First-principles data

[N12-SX] KN3 in R-3m, (10-10) surface, 10.7 Å film: theoretical band gap = 2.56 eV
[MGGAC] SrBi2O4 in C2/m, Mg substituting for Bi (site 2 of 2), 1 in 8: theoretical widest gap near the Fermi level = 1.830 eV, theoretical gap between filled and empty levels = 1.185 eV
[HSE06] TaNb11 in Immm (remark: doubtful: it includes the strain energy of another functional's geometry): formation energy = 0.00 eV/atom
[r2SCAN+rVV10] Al4As3Sb in Amm2, neutral missing Sb atom, 48-atom cell, from the pure elements: formation energy = 3.23 eV
[HSE06] AlB3As4 in R3m, (11-20) surface plane, 8.7 Å film (remark: doubtful: this k-mesh is coarse for a metal): electron affinity = 4.40 eV
[r²SCAN] SrIrRh2In4 in C2/m: lattice constant a = 7.790 Å, lattice constant b = 4.493 Å, lattice constant c = 10.19 Å, density = 9.101 g/cm³, mean distance to the nearest neighbour = 2.823 Å, mean distance from Sr to its 6 nearest neighbours = 3.372 Å
[HSE06] Na3Ca2TaO6 in Fddd: lattice constant a = 6.586 Å, lattice constant b = 9.493 Å, lattice constant c = 19.61 Å [lab value: a = 6.595, b = 9.493, c = 19.64 Å (298 K, diffraction, on the paper's own axes)]
[MACE-MPA-0 (machine-learned potential)] V5MoFe2 in I4/mmm: elastic constant C44 = 73.12 GPa, Poisson's ratio (Hill average) = 0.338
[HSE06] K2NaSbCl6 in R3: theoretical widest gap near the Fermi level = 4.173 eV, theoretical gap between filled and empty levels = 4.173 eV
[PBEsol+D3(BJ)] Mg2Zn2Al, (100)-oriented film, about 13 Å thick (on the ordered crystal's own axes): density of states within about 0.2 eV of the Fermi level = 0.435 states/eV per atom
[r²SCAN] InGa4PAs4 in Imm2: volume = 23.3 Å³/atom
[PBEsol] Fe2NiB in Pnma, (010) surface plane, 9.8 Å film: theoretical band gap = 0.00 eV
[HSE06] BaSrPtGe in R3m, Ga-on-Ge substitution, 1 in 7: density of states within about 0.4 eV of the Fermi level = 0.594 states/eV per atom
[r²SCAN] MgZn2N2 in P-3m1, (11-20) surface plane, 6.6 Å film: surface energy = 1.36 J/m2
[PBEsol] InAl3As4 in Pmm2: elastic Debye temperature = 332.4 K
[PET-OMAD-S (machine-learned potential)] MgRh2In in Fm-3m, Pt-on-Rh substitution, 1 in 16: substitution energy = -0.44 eV